When GdAgPb [P63/mmc] is calculated with PBEsol (remark: doubtful), the density of electronic states g(E) within roughly 0.2 eV on either side of the Fermi level is 0.736 states/eV per atom and the spin polarization ratio near the Fermi energy is -41.04 %.
We ran rev-vdW-DF2 on rhombohedral MgOsO3 [R-3, rhombohedral] (remark: doubtful: it includes the strain energy of another functional's geometry) and found that its E_f is -1.7 eV per atom.
We ran PBE on tetragonal ordered Al0.5Ga0.5P [P-4m2, tetragonal] (remark: without LO-TO splitting) and found that its ω_max(Γ) is 423 cm⁻¹.
When trigonal VMoN2 [P-3m1, trigonal] ((0001)-plane biaxial strain: +3%) is calculated with PBEsol, the density of electronic states g(E) within roughly 0.2 eV on either side of the Fermi level is 0.497 states/eV per atom, the ⟨vF⟩ is 4.575 10⁵ m/s, the strain-induced change in total energy is 34.63 meV atom⁻¹ and the direction-averaged in-plane stress σip (positive for tension) is 19.27 GPa.
When Sr2TlAsI2 [P-6m2] (+0.75% biaxial strain in the (0001) plane) is calculated with PET-MAD-S 1.6 (machine-learned potential) (remark: without LO-TO splitting), the ω_max(Γ) is 164 cm⁻¹.
We ran PBE on tetragonal Pt2Ni2GeSi3 [P4mm, tetragonal] ((001)-plane biaxial strain: -2%) and found that its mean atomic volume is 14 Å3/atom.
We ran PET-OMat-S (machine-learned potential) on MoSiC2 [P63mc] (-1% biaxial strain in the (10-10) plane) and found that its strain-induced change in total energy is 2.632 meV atom⁻¹ and its direction-averaged in-plane stress σip (positive for tension) is -3.453 GPa.
When WCrB8 [C2/m] (-4.5% biaxial strain in the (100) plane) is calculated with PBE, the mean atomic volume is 8 Å3/atom.
When orthorhombic CuSc [Cmcm, orthorhombic] is calculated with PBE, the calculated electronic band gap is 0.0 eV. In the lab, CuSc (CsCl type, Pm-3m) shows a band gap of 0 eV (a metal, no gap).
We ran PBE on rhombohedral SbY3O6 [R3, rhombohedral] (remark: doubtful: it includes the strain energy of another functional's geometry) and found that its E_f is -2.9 eV per atom.
We ran PBE0 on tetragonal ordered In0.25Ga0.75As [P-4m2, tetragonal] (fixed InGa3P4 cell) and found that its calculated electronic band gap is 2.5 eV. When In0.25Ga0.75As (alloy, F-43m) is measured, the band gap is 1.18 eV (film, strained on GaAs, optical measurement).
We ran rev-vdW-DF2 on trigonal TiSn2S3Se3 [P3m1, trigonal] and found that its a-axis lattice constant is 3.681 angstrom, its c-axis length is 17.87 angstrom, its calculated density is 4.897 g/cm3 and its mean nearest-neighbour (NN) spacing is 2.591 angstrom.
We ran r2SCAN on an isolated sheet of ordered InSe0.75S0.25 (remark: doubtful) and found that its EA is 4.3 eV.
When In2GaPSb2 [I-4m2] (-2% uniaxial strain along [001]) is calculated with PET-OMAD-S (machine-learned potential) (remark: without LO-TO splitting), the ω_max(Γ) is 287 cm⁻¹.
When monoclinic Cs4Sb3Br3 [Cm, monoclinic] is calculated with PET-OMAD-S (machine-learned potential), the E_f is -1.0 eV per atom.
We ran EAM (force field) on tetragonal PdAg3 [I4/mmm, tetragonal] (uniaxial strain ∥ [001]: +3%) and found that its mean atomic volume is 16 Å3/atom.
When orthorhombic CoSe (cobalt(II) selenide) [Cmcm, orthorhombic] ((001)-plane biaxial strain: +1%) is calculated with MACE-MPA-0 (machine-learned potential), the strain-induced change in total energy is 2.125 meV atom⁻¹ and the direction-averaged in-plane stress σip (positive for tension) is 2.240 GPa.
When hexagonal SiIn [P6_3mc, hexagonal] is calculated with PBE, the E_f is 0.5 eV per atom.
We ran r2SCAN on tetragonal Mg2Co3Pd3C2 [P-4m2, tetragonal] (remark: doubtful: a missing or small moment may come from starting with too little spin, or none) and found that its density of electronic states g(E) within roughly 0.2 eV on either side of the Fermi level is 0.541 states/eV per atom.
When trigonal ordered In0.75Ga0.25P [P3m1, trigonal] (uniaxial strain ∥ [1-100]: -1%) is calculated with HSE06@PBE, the calculated Eg^dir is 1.121 eV. Experimentally, In0.75Ga0.25P (P63mc) has a band gap of 1.6 eV (nanostructure, 10 K, photoluminescence assigned to band-to-band emission).
When hexagonal ZrN (zirconium nitride) [P6_3/mmc, hexagonal] ((0001)-plane biaxial strain: -1%) is calculated with CHGNet 0.3.0 (machine-learned potential), the lowest zone-center optical phonon frequency (negative if imaginary) is 108.3 cm⁻¹.
We ran PBEsol+D3(BJ) on AgCd2CCl [P4/mmm] (+1.5% shear strain between [100] and [001]) and found that its calculated electronic band gap is 0.5 eV.
When an isolated sheet of CdSn3O4 (in-plane uniaxial ε = +2%, ⊥ shortest lattice translation, other dimensions kept constant) is calculated with HSE06@PBE, the calculated Eg^dir is 2.678 eV.
We ran mBJ on monoclinic InGaAl2O6 [Cm, monoclinic] ((010)-plane biaxial strain: +4.5%) and found that its electron effective mass is 0.39 m0.